Simulation summary

formula & symmetry & case & method & remark & result & measured \\
\hline
Au3AgPb4 & R3 & on the lattice of Au3AgSn4 & DFT-LDA & - & D(E) averaged from about 0.2 eV below to about 0.2 eV above E$_{F}$ 0.387 states/eV per atom & - \\
CaSeF$_{6}$ & #12 & - & DFT (PBEsol) & - & formation energy from the elements -2.5 eV per atom & - \\
ordered CdHf$_{0.5}$Ti$_{0.5}$O$_{3}$ & #146 & +1.5% axial strain in the [0001] direction & DFT (r2SCAN) & - & V/N 13 Å³/atom & - \\
Cd4GeSiO8 & P2/m & +2.4% biaxial strain in the (010) plane & rev-vdW-DF2 & - & calculated bandgap 0.3 eV & - \\
TiCu$_{2}$Ga$_{5}$ & #139 & (001) biaxial strain, ε$_{∥}$ = +1%, ε$_{⊥}$ = 0 & DFT (r2SCAN) & - & D(E) averaged from about 0.2 eV below to about 0.2 eV above E$_{F}$ 0.284 states/eV per atom; strain energy 2.193 meV atom⁻¹; mean biaxial stress (tension positive) 2.350 GPa & - \\
In$_{3}$PAsSb & #6 & -2.4% axial strain in the [100] direction & DFT (r2SCAN) & doubtful: the gap is so narrow that the bands may be crossed or inverted & calculated bandgap 0.0 eV & - \\
CrAg3Te4 & P-43m & on the lattice of CrAg3Se4 & DFT (PBEsol) & - & magnetic moment 0.1 μB/atom & - \\
KPrO$_{2}$ & #166 & - & hybrid DFT (HSE06) & - & largest local spin magnetic moment μ$_{spin}$ 1.918 μB & - \\
GaBPAs & R3m & - & BEEF-vdW & - & V/N 18 Å³/atom & - \\
Cu2GaAlS4 & I-4 & -3% uniaxial strain along [110] & hybrid DFT (HSE06) & - & calculated min. direct gap 2.700 eV; directionally averaged hole effective mass (harmonic mean) 0.698 mₑ; strain energy 5.503 meV atom⁻¹; tension-positive uniaxial stress -2.952 GPa & - \\
ZnGeO3 & Pnma & - & DFT (PBEsol) & - & median optical transition energy E$_{med}$ 8.951 eV & - \\
LaYAl$_{2}$O$_{6}$ & #155 & - & DFT (PBEsol) & - & formation energy from the elements -3.4 eV per atom & - \\
CsPbBr3 & P4/mbm & -1.2% biaxial strain in the (001) plane & DFT (PBEsol) & - & effective mass of electrons 0.22 mₑ & - \\
IrSn$_{2}$ & #225 & (110) plane strained biaxially by +0.75% & DFT (r2SCAN) & - & D$_{calc}$ 10.97 g cm⁻³; average nearest-neighbor distance 2.757 angstrom; smallest first-neighbour distance of iridium 2.757 angstrom; distance from iridium to the furthest atom in its first coordination sphere 2.772 angstrom; out-of-plane strain ε$_{⊥}$ for the (110) orientation -1.012 % & - \\
HgIrF6 & R-3 & - & DFT (PBEsol) & - & elastic tensor component C$_{13}$ 25.77 GPa; elastic tensor component C$_{33}$ 49.13 GPa; elastic tensor component C$_{44}$ 14.73 GPa; largest local spin magnetic moment μ$_{spin}$ 0.551 μB; Poisson's ratio (Voigt–Reuss–Hill average) 0.364; longitudinal acoustic velocity (polycrystalline average) 2.288 km/s & - \\
C$_{16}$H$_{8}$N$_{2}$ & #2 & under an applied pressure of 4 GPa & SCC-DFTB+LJ (tight binding) & - & calculated bandgap 1.9 eV & - \\
GeH$_{3}$BCl$_{5}$NSi & #11 & under an applied pressure of 1 GPa & PET-OMAD-S+D3(BJ) (machine-learned potential) & - & V/N 17 Å³/atom & - \\
MoAl5 & P6322 & - & DFT (r2SCAN) & - & V/N 15 Å³/atom & volume = 15.43 Å³/atom (diffraction) \\
CaMoO$_{4}$ & #88 & under an applied pressure of 16 GPa & DFT-LDA & doubtful & directionally averaged hole effective mass (harmonic mean) 2.704 mₑ & - \\
Hf3Zr6Ti3Fe2Se4 & P31m & - & DFT (PBEsol) & - & V/N 18 Å³/atom & - \\
MoPt4Se10 & C2/m & - & r²SCAN+rVV10 & - & calculated bandgap 0.0 eV & - \\
C$_{5}$H$_{8}$N$_{4}$O$_{4}$ & #9 & under an applied pressure of 6 GPa & DSH & - & calculated min. direct gap 6.597 eV & - \\
Ti2SiGe & Pmmm & - & vdW-DF-cx & - & calculated bandgap 0.0 eV & - \\
AgCuHgSiS$_{4}$ & #82 & - & DFT (PBEsol) & - & directionally averaged hole effective mass (harmonic mean) 0.293 mₑ & - \\